{"formula": "zinc tin trioxide", "sg": "Pnma, no. 62", "case": "lattice parameters set to CdSnO3 values", "xc": "r²SCAN", "conduction-band effective mass [m_e]": 0.19}
{"formula": "dicopper sulfide", "sg": "Pn-3m, no. 224", "xc": "r2SCAN+D3(BJ)", "conduction-band effective mass [m_e]": 0.23}
{"formula": "Al2 Ga1 N3", "sg": "P3m1, no. 156", "xc": "LDA", "remark": "doubtful", "conduction-band effective mass [m_e]": 0.38}
{"formula": "ordered Zr0.5Ti0.5O2", "sg": "I-4m2, no. 119", "xc": "LDA", "conduction-band effective mass [m_e]": 0.69}
{"formula": "K6 Te4 Zn1", "sg": "P63mc, no. 186", "xc": "RPBE+D3(BJ)", "conduction-band effective mass [m_e]": 0.29}
{"formula": "O4 Sn3 Zn1", "sg": "P4mm, no. 99", "case": "at a pressure of 4.5 GPa", "xc": "LDA", "conduction-band effective mass [m_e]": 0.44}
{"formula": "NaBiS2", "sg": "R-3m", "xc": "r2SCAN+D3(BJ)", "conduction-band effective mass [m_e]": 0.27}
{"formula": "α-bismuth trioxide", "sg": "P21/c, no. 14", "case": "under biaxial strain of -3% in the (010) plane", "xc": "AM05", "conduction-band effective mass [m_e]": 0.52}
{"formula": "O9 Pb3 Sn2 Zr1", "sg": "Pmm2, no. 25", "xc": "r²SCAN", "conduction-band effective mass [m_e]": 0.41}
{"formula": "ordered PbSn0.5Ge0.5F4", "sg": "P4mm, no. 99", "xc": "r2SCAN+rVV10", "remark": "doubtful", "conduction-band effective mass [m_e]": 1.12}
{"formula": "6H-zinc(II) sulfide", "case": "under biaxial strain of -3% in the (0001) plane", "xc": "PBE+D3(BJ)+U", "conduction-band effective mass [m_e]": 0.19, "experiment": "unstrained ZnS (F-43m): electron mass 0.2 m_e (infrared cyclotron resonance in pulsed fields)"}
{"formula": "Al3 As2 P1", "sg": "P3m1, no. 156", "xc": "LDA", "conduction-band effective mass [m_e]": 0.31}